First-principles data

Compound	Space group	Theory	Remark	Volume [Å³ per atom]	experiment
RuSn3Pb5 intermetallic	Amm2, #38	r2SCAN	-	28	-
Y6CSe3S2	C2/m, #12	PET-OMat-S (machine-learned potential)	-	22	-
B4Si4Ge4As3P	P2, #3	PBEsol	-	17	-
CsPbCl2Br	P4/mbm	r2SCAN	-	37	-
trisilver tetroxide	P2_1/c, #14	vdW-DF-C09	-	13	volume = 12.84 Å³/atom (diffraction)
lunar caustic	P2_12_12, #18	SCAN+rVV10	doubtful: it relaxed to a cell whose proportions differ from the given one's by over 8%	13	AgNO3 (Pbca): volume = 12.97 Å³/atom (diffraction)
Ba3MgCd3Au4 intermetallic	Cm, #8	SevenNet-0 (machine-learned potential)	-	28	-
scandium molybdenum carbide (Sc2Mo2C3)	P-1, #2	r2SCAN	-	13	-
YZrZn2 intermetallic	Fm-3m, #225	PBEsol	-	20	-
hafnium nitride (Hf4N)	Cmmm, #65	r²SCAN+rVV10+SOC	-	18	-
ScNiSi	Imma	HSE06	-	14	ScNiSi (Pnma): volume = 14.81 Å³/atom (diffraction)
Na2CdSiSe2S2	C2, #5	PET-OMAD-S (machine-learned potential)	-	22	-